Computed values

| Crystal | Symmetry | System | Functional | Result | measured |
|---|---|---|---|---|---|
| rock-salt RbBr | Fm3̄m | - | DFT (PBEsol) | Poisson's ratio ν_H in the Hill approximation 0.286; polycrystalline P-wave velocity 2.603 km s⁻¹; speed of sound (shear waves, polycrystal) 1.424 km s⁻¹; θ_D from elastic constants 138.2 K | Poisson's ratio 0.29 (polycrystal, 298 K), longitudinal speed of sound 2.585 km/s (rock salt, single crystal, 295 K, Hill average of single-crystal constants, ultrasonic pulse), transverse speed of sound 1.387 km/s (rock salt, single crystal, 295 K, Hill average of single-crystal constants, ultrasonic pulse), Debye temperature 129 K (from elastic constants) |
| cubic VFeSb | - | - | PET-OMAD-S (machine-learned potential) | Poisson's ratio ν_H in the Hill approximation 0.374; polycrystalline P-wave velocity 5.181 km s⁻¹; speed of sound (shear waves, polycrystal) 2.324 km s⁻¹; θ_D from elastic constants 312.2 K | - |
| AuSn₃ | Pm3̄m | - | DFT (PBE) | Poisson's ratio ν_H in the Hill approximation 0.446 | - |
| rock-salt PbTe | Fm-3m | at 2 GPa | DFT (PBEsol) | Poisson's ratio ν_H in the Hill approximation 0.266; polycrystalline P-wave velocity 3.291 km s⁻¹; speed of sound (shear waves, polycrystal) 1.858 km s⁻¹; θ_D from elastic constants 193.6 K | PbTe (Fm-3m) at ambient pressure: Poisson's ratio 0.28 (300 K, from measured sound speeds, ultrasonic pulse-echo), longitudinal speed of sound 2910 m/s (300 K, ultrasonic pulse-echo), Debye temperature 128 K; PbTe (NaCl type, Fm-3m) at ambient pressure: transverse speed of sound 1600 m/s |
| rock-salt NaF | - | P = 3 GPa | DFT (PBEsol) | Poisson's ratio ν_H in the Hill approximation 0.260; polycrystalline P-wave velocity 6.137 km s⁻¹; speed of sound (shear waves, polycrystal) 3.495 km s⁻¹; θ_D from elastic constants 508.7 K | NaF (Fm-3m) at ambient pressure: Poisson's ratio 0.24 (single crystal, 300 K, isotropic average of handbook single-crystal elastic constants), transverse speed of sound 3.33 km/s (isotropic speed); NaF (NaCl structure, Fm-3m) at ambient pressure: longitudinal speed of sound 5.663 km/s (polycrystal, derived from elastic constants and density, VRH average), Debye temperature 492 K (from elastic constants, near 0 K) |
| vacancy-ordered double perovskite Cs₂PtI₆ | - | - | optB88-vdW | Poisson's ratio ν_H in the Hill approximation 0.282; polycrystalline P-wave velocity 2.097 km s⁻¹; speed of sound (shear waves, polycrystal) 1.156 km s⁻¹; θ_D from elastic constants 110.2 K | - |
| antifluorite Rb₂S | - | - | DFT (PBEsol) | Poisson's ratio ν_H in the Hill approximation 0.302; polycrystalline P-wave velocity 3.082 km s⁻¹; speed of sound (shear waves, polycrystal) 1.641 km s⁻¹; θ_D from elastic constants 162.9 K | - |
| c-BN | - | P = 5 GPa | DFT (PBEsol) | Poisson's ratio ν_H in the Hill approximation 0.130; polycrystalline P-wave velocity 16.23 km s⁻¹; speed of sound (shear waves, polycrystal) 10.58 km s⁻¹; θ_D from elastic constants 1923 K | BN (F-43m): Poisson's ratio 0.12 (single crystal, dense-aggregate value from single-crystal elastic constants); BN (zinc blende, F-43m) at ambient pressure: transverse speed of sound 11200 m/s (orientational average, inelastic X-ray scattering); BN (zincblende, F-43m) at ambient pressure: longitudinal speed of sound 16420 m/s (orientational average, from measured elastic moduli), Debye temperature 1700 K |
| rock-salt LiBr | Fm3̄m | P = 15 GPa | DFT (PBE) | Poisson's ratio ν_H in the Hill approximation 0.278; polycrystalline P-wave velocity 5.476 km s⁻¹; speed of sound (shear waves, polycrystal) 3.038 km s⁻¹; θ_D from elastic constants 404.3 K | LiBr (NaCl structure, Fm-3m) at ambient pressure: Debye temperature 274 K (from elastic constants, near 0 K); LiBr (rock salt, Fm-3m) at ambient pressure: Poisson's ratio 0.259 (300 K, Hill average of single-crystal elastic constants, ultrasonic pulse), longitudinal speed of sound 3.624 km/s (295 K, Hill average of single-crystal elastic constants, ultrasonic pulse), transverse speed of sound 2.083 km/s (295 K, Hill average of single-crystal elastic constants, ultrasonic pulse) |
| antiperovskite Sc₃InC | - | - | DFT-LDA | Poisson's ratio ν_H in the Hill approximation 0.180; polycrystalline P-wave velocity 6.927 km s⁻¹; speed of sound (shear waves, polycrystal) 4.325 km s⁻¹; θ_D from elastic constants 545.1 K | - |
| α-Sn | - | - | DFT (PBEsol) | Poisson's ratio ν_H in the Hill approximation 0.279; Vickers hardness (empirical model) 3.226 GPa; polycrystalline P-wave velocity 3.518 km s⁻¹; speed of sound (shear waves, polycrystal) 1.947 km s⁻¹; θ_D from elastic constants 197.5 K | Debye temperature 210 K (gray); Sn (I41/amd): Poisson's ratio 0.36, Vickers hardness 7 kgf/mm² (microhardness), longitudinal speed of sound 3380 m/s (293 K), transverse speed of sound 1.67 km/s (polycrystal, 295 K) |
| rock-salt CaSe | Fm3̄m | uniaxial strain ∥ [001]: +1.5% | DFT (PBEsol) | Poisson's ratio ν_H in the Hill approximation 0.222; polycrystalline P-wave velocity 4.957 km s⁻¹; speed of sound (shear waves, polycrystal) 2.962 km s⁻¹; θ_D from elastic constants 331.5 K | - |